Calculated properties

Calculations on CdZn₃S₃Se (P3m1) ((0001) in-plane biaxial strain of +4.5%) with Stillinger-Weber (force field) yield a volume of 23 Å³/atom.
With DFT (PBEsol), we obtain for spinel MnRh₂O₄ a volume of 11 Å³/atom.
Calculations on protoenstatite (MgSiO₃) with rigid-ion Morse (force field) yield a volume of 11 Å³/atom. In the lab, it shows a volume of 11.19 Å³/atom (diffraction).
With r2SCAN meta-GGA, we obtain for Ga₂AlP₃ (P3m1) a volume of 20 Å³/atom.